cubic Al3Ge (Fm-3m) by vdW-DF-cx -> volume 17.8 Å³ per atom
orthorhombic NbTi3Si2Ge2 (Pmmm) by DFT-PBEsol -> volume 15.2 Å³ per atom
monoclinic scandium orthoaluminate (P21/m) by PET-OMAD-S (machine-learned potential) -> volume 11.8 Å³ per atom; vs lab value: ScAlO3 (Pnma): volume = 9.30 Å³/atom (293 K, diffraction)
tetragonal beryllium monoxide (P42/mnm), (100) biaxial strain, ε = +2.4% by Tersoff (force field) -> volume 8.2 Å³ per atom; vs lab value: unstrained BeO (P42/mnm): volume = 6.97 Å³/atom (diffraction)
Au5Al (P-62m) by r2SCAN+SOC -> volume 16.9 Å³ per atom
tetragonal V3Pd2 (I4/mmm) by DFT (r2SCAN) -> volume 13.9 Å³ per atom
monoclinic Bi2TlO4F (C2/m) by DFT (r2SCAN) -> volume 14.7 Å³ per atom
monoclinic Ca4TeSI2 (P2/m) by r2SCAN+SOC -> volume 30.1 Å³ per atom
monoclinic GeSi7 (Pm) by MS-B86bl -> volume 20.6 Å³ per atom
TaO (R-3m) by DFT (r2SCAN) -> volume 11.0 Å³ per atom; vs lab value: TaO (Fm-3m): volume = 10.81 Å³/atom (diffraction)
triclinic C2BrNO (P-1), at 1.5 GPa by HSE06+D3 -> volume 17.4 Å³ per atom
tetragonal Al6P3As2Sb (P-4m2) by DFT (r2SCAN) -> volume 22.6 Å³ per atom
trigonal Rb2NaTa3O9 (P-3m1) by DFT (LDA) -> volume 12.6 Å³ per atom
monoclinic Bi2Si2O7 (C2/m) by SevenNet-l3i5 (machine-learned potential) -> volume 14.4 Å³ per atom
MgAu3B (Pm-3m) by DFT-PBEsol -> volume 16.4 Å³ per atom
BaIrAs2 (R-3m) by N12 (remark: doubtful: it relaxed to a cell whose proportions differ from the given one's by over 8%) -> volume 21.7 Å³ per atom
monoclinic Cu2TaNbO6 (C2/m) by MACE-MPA-0 (machine-learned potential) -> volume 14.6 Å³ per atom
cubic HfZr3C4 (Pm-3m) by OFR2 -> volume 12.8 Å³ per atom
monoclinic SiGe3S4 (Cm) by vdW-DF3-opt2 -> volume 23.4 Å³ per atom
zinc-blende SiGe by Tersoff (force field) -> volume 21.3 Å³ per atom
cubic Al2WMo (Fm-3m) by DFT (r2SCAN) -> volume 15.0 Å³ per atom
monoclinic strontium zirconium trioxide (P21/m) by MACE-MPA-0 (machine-learned potential) -> volume 19.3 Å³ per atom; vs lab value: SrZrO3 (Pnma): volume = 13.79 Å³/atom (diffraction)
alpha-rhombohedral elemental boron by DFT (LDA) -> volume 7.0 Å³ per atom; vs lab value: volume = 7.32 Å³/atom (diffraction)
orthorhombic SrCaAu2Zn (Imm2), +2% uniaxial deformation along [001] by PET-MAD-S 1.6 (machine-learned potential) -> volume 24.8 Å³ per atom
rhombohedral CdHfAs2 (R-3m) by DFT (r2SCAN) -> volume 21.8 Å³ per atom
TiZrNi (I4mm) by DFT (r2SCAN) -> volume 16.5 Å³ per atom
InScO2 (R-3m) by hybrid DFT (HSE06) -> volume 15.2 Å³ per atom
tetragonal Ge5SSe2Te2 (I4mm) by DFT (r2SCAN) -> volume 24.4 Å³ per atom
face-centered cubic palladium, +2.4% uniaxial deformation along [110] by DFT (LDA) -> volume 14.2 Å³ per atom; vs lab value: unstrained Pd (Fm-3m): volume = 14.71 Å³/atom (diffraction)
monoclinic lithium hexafluoroniobate (C2/m) by PET-MAD-S 1.6 (machine-learned potential) -> volume 14.0 Å³ per atom
hexagonal cadmium(II) telluride by bond-order (force field) -> volume 34.1 Å³ per atom; vs lab value: CdTe (F-43m): volume = 34.01 Å³/atom (diffraction)
Na2Cu2HfTe4 (C2/m) by MACE-MPA-0 (machine-learned potential) -> volume 26.0 Å³ per atom